First-principles data

* Li5Cu2Si2 [P-3m1]: r²SCAN formation energy from the elements -0.28 eV per atom
* HfTe6Cl6 [Pbcm, #57]: r2SCAN+rVV10 (remark: without LO-TO splitting) ω_max(Γ) 330 cm-1
* WMoO6 [P1]: derived from perturbation theory for the dielectric response (r2SCAN) largest principal refractive index 2.49, largest principal Born effective charge of Mo 9.45 e
* Sb2As2Se5I2 [C2], gap: HSE06, wavelength: 589, thickness: 500: r2SCAN+rVV10 with independent particles and HSE06's gap, at long wavelengths independent-particle refractive index in the long-wavelength limit 3.15, long-wavelength birefringence in the independent-particle approximation 0.394
* LaZnAsTe [R3m, #160]: HSE06 calculated E_g (direct) 1.21 eV
* HfZrTc4 [F-43m]: GGA-PBEsol formation energy from the elements -0.30 eV per atom
* PtCd [P4/mmm, #123]: r²SCAN phonon-limited resistivity at 300 K along the most conductive direction (r2SCAN) 2.70 uOhm cm, maximum-to-minimum directional resistivity ratio from the r²SCAN functional 1.68, phonon-limited resistivity at 77 K from the Ziman formula (r2SCAN) 0.78 uOhm cm, r2SCAN phonon-limited TCR at 300 K 0.344 % per K, Drude mean free time of electrons at 300 K from the r2SCAN functional 25.1 fs, ħω_p (r²SCAN) 7.26 eV
* half-Heusler LiAlSi: r²SCAN formation energy from the elements -0.25 eV per atom
* Cs2TaO3F [P1, #1]: r2SCAN+rVV10 density 6.66 g/cm^3, decomposition energy (negative if stable) 113 meV/atom, cohesive energy 5.55 eV per atom
* Ni2H [R-3m, #166]: r²SCAN frequency of the lowest-lying optical mode 52 cm-1, highest zone-centre vibrational wavenumber excluding the longitudinal-optical (LO) shift 1419 cm-1, ν(H) for oscillation in unison with its own images 1207 cm-1
* AlPS4 [P-42c, #112]: r2SCAN+rVV10 mean atomic volume 24.1 Å3/atom [expt.: AlPS4 (P222): volume = 23.99 Å³/atom (diffraction)]
* LaBiO2Te4 [Amm2]: a learned potential, which relaxed it where DFT didn't volume from machine-learning force field relaxation without DFT refinement 25.64 Å3/atom, ΔE_f (MLIP-only relaxation) -1.198 eV per atom, energy above hull after MLIP-only relaxation 183 meV/atom
* NaW2N2F7 [Cm, #8]: r²SCAN mean atomic volume 14.6 Å3/atom
* Pb3InSe3Cl [R3m, #160]: r2SCAN+rVV10 density 7.05 g/cm^3, decomposition energy (negative if stable) 50 meV/atom, cohesive energy 3.40 eV per atom
* NaMgPO4 [Pnma]: r2SCAN+rVV10 (remark: without LO-TO splitting) ω_max(Γ) 1139 cm-1
* YRu2Si2 [I4/mmm, #139]: linear response in r2SCAN electron-phonon coupling constant λ 0.29